Calculated properties

In the lab, unstrained BeO (wurtzite, P63mc) shows a band gap of 10.6 eV. When alpha-BeO ((10-10) plane strained biaxially by +2%, remaining dimensions unchanged) is calculated with WC, the theoretical smallest direct gap is 7.086 eV.
We ran GAM on ZrNi2Ge [No. 194] and found that its density of states within about 0.2 eV of the Fermi level is 0.672 states/eV per atom.
When Sr4In6O12Te [No. 217] is calculated with hybrid DFT (HSE06) (remark: without LO-TO splitting), the highest zone-center phonon is 684 cm⁻¹.
When RbPbH2 [No. 5] is calculated with BEEF-vdW, the hole mass (harmonic mean over directions) is 1.200 m_e.
We ran HSE12s on InGaBAlAs4 [No. 6] (lattice parameters set to InGaBAlP4 values) and found that its theoretical band gap is 0.73 eV.
When AgGeSeS2 [No. 12] is calculated with r²SCAN+D3(BJ), the volume is 23.0 Å³ per atom.
In experiments on AlSb (F-43m), the smallest direct gap is 2.22 eV (single crystal, 300 K, p-type, electroreflectance). We ran rSCAN on AlSb (+2.4% biaxial strain parallel to (110)) and found that its theoretical smallest direct gap is 1.448 eV.
When CdHg2ZnS4 [Cm] is calculated with hybrid DFT (HSE06), the electron effective mass is 0.13 electron masses.